Calculated properties

Q: What does DFT (PBE) give for trigonal Hf₂NbO₆ (P3̄m1) (-2.4% uniaxial strain along [0001])?
A: The cell volume per atom is 10.7 A^3/atom.

Task: estimate the PBEsol+D3(BJ) result for rhombohedral Na₂ClBr (R3̄m).
Answer: cell volume per atom 22.6 A^3/atom

Task: estimate the DFT (PBE) result for cubic ScPb₂BiO₆ (Fm3̄m).
Answer: average electron effective mass 0.45 m_e

Task: estimate the DFT (PBEsol) result for monoclinic Pb₃Sn₂S₅ (C2/m) (+3.38% shear strain between [100] and [010]).
Answer: strain energy Es 1.547 meV atom⁻¹ and τ_shear 0.589 GPa

Task: estimate the WC result for LaBiIn2O6 (P-3m1) (remark: doubtful: it includes the strain energy of another functional's geometry).
Answer: heat of formation -1.99 eV atom⁻¹

Task: estimate the DFT (LDA) result for SnSiO4 (Pc) (+2% biaxial strain in the (001) plane) (remark: doubtful).
Answer: harmonic average of the effective mass of holes over crystal directions 4.329 m_e

Q: What does PBE+D3(BJ) give for monoclinic RbKH₄N₂ (Pm) (-0.75% uniaxial strain along [100])?
A: The calculated smallest valence-to-conduction band gap at the same k-point is 2.399 eV.

Task: estimate the DFT (PBEsol) result for a two-dimensional crystal of SbAsSe₂Te (remark: doubtful).
Answer: electron affinity (EA) 4.75 eV

Q: What does GFN1-xTB (tight binding) give for Si7C (P-43m)?
A: The cell volume per atom is 18.9 A^3/atom.

Q: What does PET-MAD-S 1.6 (machine-learned potential) give for tetragonal AlInN₂ (P4/nmm)?
A: The elastic stiffness coefficient c11 is 437.3 GPa, the elastic stiffness coefficient c12 is 58.24 GPa, the elastic stiffness coefficient c13 is 135.6 GPa, the elastic stiffness coefficient c33 is 279.0 GPa and the elastic stiffness coefficient c44 is -84.60 GPa.

Task: estimate the PBE+D3(BJ) result for Mo3ReS6Se2 (P3m1).
Answer: total magnetic moment per atom 0.03 μ_B/atom

Task: estimate the r²SCAN+rVV10 result for Fe4SbAs (P4mm) (-3.6% biaxial strain in the (110) plane).
Answer: total magnetic moment per atom 1.64 μ_B/atom

Task: estimate the PET-MAD-S 1.6 (machine-learned potential) result for rhombohedral In₄GaN₃As₂ (R3m).
Answer: cell volume per atom 19.1 A^3/atom

Q: What does DFT (PBE) give for tetragonal SiGe₅N₈ (I4̄) (+2% biaxial strain in the (001) plane, other dimensions held)?
A: The average electron effective mass is 0.21 m_e.

Q: What does DFT (PBE) give for hexagonal MoAs (molybdenum monoarsenide) (P6₃/mmc)?
A: The crystallographic density Dx is 8.681 g/cm³, the ⟨dNN⟩ is 2.564 Å, the lattice constant a is 3.343 Å, the c is 6.752 Å and the mean distance d_avg of the 6 nearest atoms from the As site is 2.564 Å.

Q: What does DFT (PBEsol) give for monoclinic YNbO₄ (yttrium niobate) (P2₁) (-2% biaxial strain in the (001) plane)?
A: The cell volume per atom is 11.5 A^3/atom.
When unstrained YNbO4 (C2/c) is measured, the volume is 12.22 Å³/atom (diffraction).